Calculated properties

Within DFT-PBEsol, tetragonal GdSF (space group P4/nmm) is found to have a V/N of 16 Å³ per atom. Experiment gives GdSF (P4/nmm) a volume of 16.75 Å³/atom (diffraction).
Within DFT-PBEsol, rhombohedral Cd4SSe2Te (space group R3m) is found to have a V/N of 23 Å³ per atom.
Within BEEF-vdW, WCu2 (space group P6/mmm) is found to have a V/N of 13 Å³ per atom.
tetragonal TiGeO4 (space group I-4m2) (biaxially strained by -2% in the (001) plane) was studied in rigid-ion Morse (force field), where its V/N equals 11 Å³ per atom.
Within r2SCAN+SOC, orthorhombic HfTaNb2C4 (space group Cmmm) is found to have a V/N of 11 Å³ per atom.
Within DFT (LDA), PtAs2 (space group C2/c) is found to have a V/N of 19 Å³ per atom. Experimentally, PtAs2 (Pa-3) has a volume of 17.70 Å³/atom (diffraction).
Within SCAN, GeTe3 (space group P4/mmm) is found to have a V/N of 29 Å³ per atom.
monoclinic Sn2PbSi5 (space group Cm) was studied in LAK, where its V/N equals 27 Å³ per atom.
Within DFT-PBEsol, rhombohedral SbAl2B2As5 (space group R3m) is found to have a V/N of 20 Å³ per atom.
Within DFT (LDA), tetragonal Al4GeSb2Te (space group I-42m) is found to have a V/N of 27 Å³ per atom.
TiPtS2Se2 (space group P3m1) (-3% uniaxial strain along [1-100]) was studied in optB88-vdW, where its V/N equals 21 Å³ per atom.
Within MACE-MPA-0 (machine-learned potential), TiPtCuZn (space group I-4m2) is found to have a V/N of 15 Å³ per atom.
monoclinic LaYIr2Al (space group C2) was studied in SevenNet-0 (machine-learned potential), where its V/N equals 22 Å³ per atom.
Within DFT (LDA), trigonal HfSn2O6 (space group P-31m) (uniaxial [0001] strain of +2.4%) is found to have a V/N of 12 Å³ per atom.
tetragonal TaNb5In2 (space group I4/mmm) was studied in mBEEF, where its V/N equals 18 Å³ per atom.
Within r2SCAN+D3(BJ), hexagonal ScHBr2 (space group P6_3/mmc) is found to have a V/N of 19 Å³ per atom.
rhombohedral LaNiCu2 (space group R3m) was studied in r2SCAN+rVV10, where its V/N equals 18 Å³ per atom.
Within DFT-HSE06, orthorhombic NbGa (space group Cmcm) is found to have a V/N of 16 Å³ per atom.
tetragonal Na3Hg2In3Te8 (space group P-4) was studied in DFT-PBEsol, where its V/N equals 37 Å³ per atom.
orthorhombic Cs2CdS2 (space group Ibam) (biaxially strained by -1.6% in the (010) plane) was studied in DFT (LDA), where its V/N equals 32 Å³ per atom.
Within TM, tetragonal Hf2TaMo3 (space group P4mm) is found to have a V/N of 18 Å³ per atom.
tetragonal YIr2Ga2 (space group I4/mmm) was studied in DFT-r2SCAN, where its V/N equals 18 Å³ per atom.
Within DFT-r2SCAN, orthorhombic RbKAuP (space group Ama2) is found to have a V/N of 30 Å³ per atom.
Within r2SCAN+SOC, wolframite-type ScTaO4 (space group P2/c) (uniaxial [010] strain of -2%) is found to have a V/N of 12 Å³ per atom.
cubic BaNa2Mg (space group Fm-3m) was studied in DFT-r2SCAN, where its V/N equals 38 Å³ per atom.
Within DFT-r2SCAN, tetragonal TiVNb6 (space group P4/mmm) is found to have a V/N of 17 Å³ per atom.
orthorhombic CoAu5 (space group Cmmm) was studied in vdW-DF2 (remark: not the ground state), where its V/N equals 19 Å³ per atom.
Within PET-OMat-S (machine-learned potential), YSn2N3 (space group P-3m1) is found to have a V/N of 15 Å³ per atom.
Within vdW-DF-C09, rhombohedral H6O2ICl (space group R3m) (remark: doubtful: it relaxed to a cell whose proportions differ from the given one's by over 8%) is found to have a V/N of 12 Å³ per atom.
orthorhombic RbNbSe3 (space group Cmc2_1) (biaxially strained by +2% in the (001) plane) was studied in DFT-HSE06, where its V/N equals 31 Å³ per atom.
Within r2SCAN+SOC, rhombohedral Mg2Zn3S4Se (space group R3m) is found to have a V/N of 21 Å³ per atom.
Within DFT-r2SCAN, wurtzite GaN (space group P6_3mc) (uniaxial [11-20] strain of -1.2%) is found to have a V/N of 11 Å³ per atom. Experimentally, unstrained GaN (P63mc) has a volume of 11.52 Å³/atom (diffraction).